{"compound": "TiSiO₄", "space_group": "Pmn2₁", "method": "DFT (PBE)", "cell volume per atom [Å³/atom]": 9}
{"compound": "Zn₂TiSnO₆", "space_group": "R3", "method": "DFT (PBEsol)", "cell volume per atom [Å³/atom]": 11}
{"compound": "orthorhombic LaTaO₄", "method": "MACE-MPA-0 (machine-learned potential)", "cell volume per atom [Å³/atom]": 14, "experimental value": "volume = 13.61 Å³/atom (diffraction)"}
{"compound": "CdSiO₃", "space_group": "Cm", "method": "MACE-MPA-0 (machine-learned potential)", "cell volume per atom [Å³/atom]": 12, "experimental value": "CdSiO3 (P21/c): volume = 12.62 Å³/atom (293 K, diffraction)"}